DFT results

HSE06 run on monoclinic Sr(C3HO4N4)2·4H2O [C2/c, monoclinic] finished: calculated minimum direct band gap = 3.02 eV
HSE06 run on tetragonal CuZn2AlS4 [I-42m, tetragonal] finished: calculated minimum direct band gap = 3.09 eV
HSE06 run on cubic Ba6ThO8 [Fm-3m, cubic] finished: calculated minimum direct band gap = 4.07 eV, bandgap calculated with spin–orbit coupling (SOC) = 3.83 eV, calculated density = 5.97 g/cm³, ΔE vs. competing phases = 21 meV per atom
HSE06 run on Ag2BiO3 [Pnn2] finished: calculated minimum direct band gap = 1.58 eV [lab value: optical gap 1.25 eV (roughly, at an unstated temperature, by spectroscopic ellipsometry, on a polycrystal)]
HSE06 run on monoclinic Ag3VO4 [C2/c, monoclinic] finished: calculated minimum direct band gap = 2.64 eV, calculated density = 5.91 g/cm³, ΔE vs. competing phases = -37 meV per atom
HSE06 run on trigonal BiInTeO6 [P321, trigonal] finished: calculated minimum direct band gap = 3.67 eV, bandgap calculated with spin–orbit coupling (SOC) = 3.02 eV
HSE06 run on rhombohedral NaSmTe2 [R-3m, rhombohedral] (remark: 4f levels left out) finished: calculated minimum direct band gap = 2.83 eV, bandgap calculated with spin–orbit coupling (SOC) = 1.44 eV
HSE06 run on tetragonal ScInS3 [I41/amd, tetragonal] finished: calculated minimum direct band gap = 2.44 eV
HSE06 run on monoclinic Al2Te3 [Cc, monoclinic] finished: calculated minimum direct band gap = 2.25 eV [lab value: Al2Te3 (wurtzite, P63mc): optical gap 2.2 eV (300 K)]
HSE06 run on monoclinic Mg2Cd2TeSe3 [C2, monoclinic] finished: calculated minimum direct band gap = 2.38 eV
HSE06 run on orthorhombic Be2PN3 [Cmc21, orthorhombic] finished: calculated minimum direct band gap = 6.48 eV
HSE06 run on CsNiCl3-type CsCdBr3 finished: calculated minimum direct band gap = 4.12 eV, bandgap calculated with spin–orbit coupling (SOC) = 3.98 eV [lab value: optical gap 4.1 eV (experimental value quoted from earlier work)]
HSE06 run on monoclinic Ag2CdSiTe2S2 [C2, monoclinic] finished: calculated minimum direct band gap = 1.69 eV
HSE06 run on monoclinic Cs2Te5 [C2/m, monoclinic] finished: calculated minimum direct band gap = 1.32 eV, bandgap calculated with spin–orbit coupling (SOC) = 1.03 eV
PBEsol run on wurtzstannite Cu2ZnSiSe4 finished: calculated minimum direct band gap = 0.48 eV, bandgap calculated with spin–orbit coupling (SOC) = 0.46 eV [lab value: smallest direct gap 2.35 eV (wurtz-stannite, 300 K), band gap 2.2 eV (wurtz-stannite, 300 K, indirect)]
HSE06 run on yavapaiite-type BaGe(PO4)2 [C2/m] finished: calculated minimum direct band gap = 6.75 eV